Calculated properties

Task: estimate the MEAM (force field) result for Ni$_{6}$CoMn [P4/mmm, #123] (ε_[001] = -3%, uniaxial).
Answer: strain energy per atom 4.436 meV atom⁻¹ and uniaxial stress (tension positive) -4.149 GPa

Q: What does optB86b-vdW give for a freestanding sheet of CrBr$_{3}$ (ε$_{biax}$ = +1.5% in plane)?
A: The electron affinity χ is 4.92 eV.

Q: What does PBE+D3 give for InAl2N2As [I-4m2]?
A: The calculated E$_{g}$ is 0.00 eV.

Q: What does PET-OMAD-S (machine-learned potential) give for Ge$_{2}$ZrSiN$_{4}$ [I$\bar{4}$, #82]?
A: The E$_{form}$ is -0.36 eV atom⁻¹.

As measured, Al0.5Ga1.5O3 (alloy, monoclinic beta, C2/m) has a band gap of 5.15 eV (film, XPS energy loss onset).
Task: estimate the rSCAN result for ordered Al$_{0.5}$Ga$_{1.5}$O$_{3}$ [Cm, #8].
Answer: calculated E$_{g}$ 3.44 eV

Q: What does DFT-PBE give for Ru$_{2}$TaTi [P4/mmm, #123] (+4.5% shear, axes [100] and [001])?
A: The density of states within about 0.2 eV of the Fermi energy is 0.772 states/eV per atom, the average Fermi velocity is 3.224 10⁵ m/s, the strain energy per atom is 8.473 meV atom⁻¹ and the shear stress τ is 3.968 GPa.

Task: estimate the DFT-PBE result for Sr3CuFe2O6 [P4/mmm].
Answer: net magnetic moment μ 0.55 μB per atom

Task: estimate the DFT-PBEsol result for a freestanding sheet of ordered Ge$_{0.5}$Sn$_{0.5}$SSe (uniaxial strain ε$_{xx}$ = +1.2%, x ∥ shortest lattice vector).
Answer: valence band maximum below the vacuum level 5.99 eV

Q: What does PBEsol+D3(BJ) give for a freestanding sheet of CuI (+1.5% in-plane uniaxial strain perpendicular to the shortest lattice vector)?
A: The valence band maximum below the vacuum level is 4.63 eV.

Task: estimate the DFT-PBE result for Ru$_{2}$NbSr$_{3}$O$_{9}$ [Cmmm, #65] (-2% (001) biaxial strain).
Answer: net magnetic moment μ 0.20 μB per atom

Task: estimate the DFT-PBE result for Ga$_{2}$NP [P3m1, #156] (ε_[11$\bar{2}$0] = -1.5%, uniaxial).
Answer: V/N 16.0 Å³ per atom

Task: estimate the DFT-PBEsol result for Ni$_{3}$MnFe$_{2}$B$_{6}$ [Amm2, #38].
Answer: density of states within about 0.4 eV of the Fermi energy 0.471 states/eV per atom, spin polarisation near the Fermi level 2.47 % and highest spin moment of any atom 0.777 Bohr magnetons

Task: estimate the rev-vdW-DF2 result for Ge$_{2}$BiSbSe$_{5}$ [R3m, #160].
Answer: density 6.116 g/cm³, mean nearest-neighbor separation 2.771 Å, unit-cell parameter a 4.015 Å, c 50.81 Å and average distance from the Se site to its first coordination shell 2.885 Å

Q: What does DFT-PBEsol give for InCuLiS$_{3}$ [Imm2, #44]?
A: The calculated E$_{g}$ is 0.00 eV.

Q: What does DFT-PBE give for a freestanding sheet of VSeTe (+0.75% in-plane uniaxial strain perpendicular to the shortest lattice vector)?
A: The calculated E$_{g}$ is 0.00 eV.

Task: estimate the DFT-PBE result for ordered Cd$_{0.5}$Zn$_{0.5}$V$_{2}$O$_{4}$ [F$\bar{4}$3m, #216].
Answer: density of states within about 0.4 eV of the Fermi energy 0.394 states/eV per atom, spin polarisation near the Fermi level -16.49 % and highest spin moment of any atom 1.052 Bohr magnetons